At the LDA (VWN) level, WC-type niobium mononitride (+2% biaxial strain in the (11-20) plane) shows a density of states within about 0.2 eV of the Fermi energy of 0.107 states/eV per atom.
At the DFT (r2SCAN) level, CrB-type niobium monoboride shows a density of states within about 0.2 eV of the Fermi energy of 0.227 states/eV per atom, a mean Fermi speed of 6.101 10⁵ m/s, a direction-averaged Drude plasma frequency of 4.931 eV and a (ρλ)_avg over directions of 14.11 10⁻¹⁶ Ω m².
At the DFT-PBE level, B2 CuPd [Pm-3m] (remark: doubtful) shows a density of states within about 0.2 eV of the Fermi energy of 0.686 states/eV per atom.
According to PW91+SOC, ZrIn [P4/nmm, no. 129] has a density of states within about 0.2 eV of the Fermi energy of 1.247 states/eV per atom and a mean Fermi speed of 3.080 10⁵ m/s.
At the vdW-DF-cx level, HfNbTiN$_3$ [I4mm, no. 107] (on the lattice of HfZrTiN3) shows a density of states within about 0.2 eV of the Fermi energy of 0.355 states/eV per atom.
At the DFT-PBEsol level, Pt$_2$Cu$_3$ [P$\bar{3}$m1, no. 164] shows a density of states within about 0.2 eV of the Fermi energy of 0.929 states/eV per atom.
According to DFT-PBE, alpha-germanium (-1.5% biaxial strain in the (001) plane) has a density of states within about 0.2 eV of the Fermi energy of 0.024 states/eV per atom, an energy difference ΔE with respect to the unstrained lattice of 3.979 meV/atom and a mean in-plane normal stress in the tension-positive convention of -1.829 GPa.
According to DFT-PBE, B2 TaMo has a density of states within about 0.2 eV of the Fermi energy of 0.632 states/eV per atom and a mean Fermi speed of 7.493 10⁵ m/s.
At the DFT (r2SCAN) level, NiCu$_2$Al [F$\bar{4}$3m, no. 216] shows a density of states within about 0.2 eV of the Fermi energy of 0.382 states/eV per atom, a mean Fermi speed of 8.485 10⁵ m/s, a direction-averaged Drude plasma frequency of 7.964 eV and a (ρλ)_avg over directions of 6.715 10⁻¹⁶ Ω m².
At the DFT-PBEsol level, palladium ditelluride (PdTe$_2$) [P$\bar{3}$m1, no. 164] (at 0.5 GPa) shows a density of states within about 0.2 eV of the Fermi energy of 0.479 states/eV per atom, a mean Fermi speed of 6.752 10⁵ m/s, a Hill-averaged shear modulus G$_H$ of 32.13 GPa, a Young's modulus E in the Hill approximation of 84.01 GPa, a C11 of 132.3 GPa and a C12 of 56.25 GPa.
At the DFT (r2SCAN) level, Ta [Im-3m] (-1% biaxial strain in the (001) plane) shows a density of states within about 0.2 eV of the Fermi energy of 1.248 states/eV per atom, a mean Fermi speed of 6.216 10⁵ m/s, a direction-averaged Drude plasma frequency of 8.910 eV, a Drude plasma frequency for light polarized in the basal plane of 8.990 eV, a Drude plasma frequency for light polarized along c of 8.747 eV and a (ρλ)_avg over directions of 4.313 10⁻¹⁶ Ω m². In the lab, unstrained Ta (Im-3m) shows a plasma energy of 7.2 eV (295 K, Drude fit) and a plasma energy of 6.2 eV.
At the DFT (r2SCAN) level, Ti$_2$AlN [P6$_3$/mmc, no. 194] (-3% biaxial strain in the (0001) plane) shows a density of states within about 0.2 eV of the Fermi energy of 0.435 states/eV per atom, an energy difference ΔE with respect to the unstrained lattice of 28.59 meV/atom and a mean in-plane normal stress in the tension-positive convention of -12.31 GPa.
According to DFT (LDA), Pd$_2$BC$_2$ [I4/mmm, no. 139] has a density of states within about 0.2 eV of the Fermi energy of 0.353 states/eV per atom.
At the optB88-vdW level, CsCl-type CaPd shows a density of states within about 0.2 eV of the Fermi energy of 0.394 states/eV per atom.
According to LAK, AuIn2 [Fm-3m] (at 3 GPa) has a density of states within about 0.2 eV of the Fermi energy of 0.274 states/eV per atom and a mean Fermi speed of 13.38 10⁵ m/s.
According to DFT (LDA), Al [Fm-3m] has a density of states within about 0.2 eV of the Fermi energy of 0.384 states/eV per atom, a mean Fermi speed of 15.01 10⁵ m/s, a direction-averaged Drude plasma frequency of 12.57 eV and a (ρλ)_avg over directions of 4.949 10⁻¹⁶ Ω m². Experimentally, it has a plasma energy of 14.76 eV (Drude fit to measurements, epsilon infinity taken as 1) and a product of resistivity and mean free path of 7.6 10⁻¹⁶ Ω m² (single crystal, by Fuchs' model, residual resistivity against thickness).